In experiments on NaO (P-62m), the volume is 12.40 Å³/atom (diffraction). According to SevenNet-0 (machine-learned potential), orthorhombic sodium peroxide (space group Cmce) has a mean atomic volume of 13.7 A^3/atom.
According to HSE06, rhombohedral titanium(III) sulfide (space group R$\bar{3}$) (uniaxial strain ∥ [11$\bar{2}$0]: +1.5%) has a mean atomic volume of 17.5 A^3/atom.
According to r²SCAN, Sc4Co2NiZn (space group R-3m) (+1.5% uniaxial strain along [1-100]) has a mean atomic volume of 16.0 A^3/atom.
According to r²SCAN, MnNiAl2 (space group P4/mmm) has a mean atomic volume of 12.7 A^3/atom.